Sc6Pb2S (P-3m1) by SOGGA => calculated band gap 0.00 eV
Ta4V4FeCo3 (P422) by HSE12 (remark: doubtful: the cell isn't fully relaxed) => calculated band gap 0.00 eV
YSi₂, (101̄1)-cut slab, ≈8 Å thick, Si → Ga substitution at the outermost Si sites by HSE06 hybrid DFT => calculated band gap 0.00 eV
triclinic BaAsP₂ (P1̄, #2) by HSE06 hybrid DFT => calculated band gap 1.13 eV
monoclinic Fr₃Cu₂AgSb₂ (C2/m, #12) by N12 => calculated band gap 1.15 eV
trigonal SiTe (P3̄m1, #164), 2D sheet, 2 ML by r2SCAN meta-GGA => calculated band gap 0.00 eV [observed: bulk SiTe (amorphous): optical gap 1.24 eV (mobility edge to mobility edge transition, pump-probe reflectivity)]
monoclinic InGa₃AsSb₃(010) surface (Cm, #8), 8.3 Å slab by HSE06 hybrid DFT => calculated band gap 0.00 eV
LiFe2P2 (Fmmm) by TM => calculated band gap 0.00 eV
BaLaNO (R3m), (11-20) surface, 7.5 Å film by vdW-DF => calculated band gap 1.37 eV
tetragonal Hg₂Zn₃S₄Se(100) surface (I4̄m2, #119), 3.9 Å slab by DFT (PBEsol) => calculated band gap 1.72 eV
PtTe2 (P63mc), sheet, 1 layer by rev-vdW-DF2 => calculated band gap 0.67 eV [observed: PtTe2 (1T monolayer, P-3m1): band gap 0.51 eV (monolayer, film, scanning tunneling spectroscopy)]
hexagonal Ti₆BP₂(101̄0) surface (P6̄2m, #189), 5.6 Å slab by HSE06 hybrid DFT => calculated band gap 0.00 eV
trigonal NiAuSnBi(112̄0) surface (P3m1, #156), 4.2 Å slab by HSE06 hybrid DFT => calculated band gap 0.00 eV
orthorhombic HfTi₂Fe₃Rh₃Ga₃ (Imm2, #44) by HSE06 hybrid DFT (remark: doubtful) => calculated band gap 0.86 eV
trigonal SrCaNi₃(112̄0) surface (P3m1, #156), 6.0 Å slab by r2SCAN meta-GGA => calculated band gap 0.00 eV
orthorhombic HfCrAl₄(001) surface (Pmma, #51), 13.1 Å slab by r2SCAN meta-GGA => calculated band gap 0.00 eV
BeNa2SiSe4 (I-4) by HSE06 hybrid DFT => calculated band gap 3.77 eV
monoclinic CoSbS (P2₁/c, #14) by HSE06 hybrid DFT (remark: doubtful) => calculated band gap 0.62 eV [observed: CoSbS (Pbca): band gap 0.69 eV (thermal gap from high-temperature resistivity, Arrhenius fit of resistivity)]
Sr2Au3Ga6 (P-62m), (10-10) surface, 20.3 Å film by r2SCAN+rVV10 => calculated band gap 0.00 eV
monoclinic NaMn₃O₆(010) surface (C2/m, #12), 8.4 Å slab by DFT (PBEsol) => calculated band gap 0.33 eV
monoclinic Rb₂Cd₂SSe₂(110) surface (C2/m, #12), 12.2 Å slab by r2SCAN+D3(BJ)-ATM => calculated band gap 2.15 eV
trigonal Pt₃GeBi₅(101̄0) surface (P31m, #157), 5.7 Å slab by HSE06 hybrid DFT => calculated band gap 0.00 eV
rhombohedral FrCrSe₂ (R3̄m, #166) by OFR2 => calculated band gap 1.03 eV
tetragonal RuRh₂NiAl₄(110) surface (P4mm, #99), 10.5 Å slab by r2SCAN+rVV10 => calculated band gap 0.00 eV
orthorhombic BiInS₃ (Pnma, #62) by HISS => calculated band gap 2.66 eV [observed: BiInS3 (Pnma): band gap 1.3 eV (film, 500 nm, optical absorption)]
TiMoCu (P4/nmm), (100) surface, 7.8 Å film by HSE06 hybrid DFT => calculated band gap 0.00 eV
tetragonal Ir₂CoZn(100) surface (I4̄m2, #119), 7.4 Å slab by HSE12s => calculated band gap 0.00 eV
Ga4N2PSb (Amm2) by rMGGAC => calculated band gap 0.00 eV
monoclinic ZrMoWO₈ (Cc, #9) by HSE06 hybrid DFT => calculated band gap 4.53 eV
tetragonal Sn₄GeSe₅(100) surface (I4, #79), 13.9 Å slab by HISS => calculated band gap 0.66 eV
rhombohedral Ba₃La₂Y₂O₉ (R3, #146) by SCAN => calculated band gap 3.59 eV
orthorhombic MoPt₂ (Immm, #71) by HSEsol+SOC => calculated band gap 0.00 eV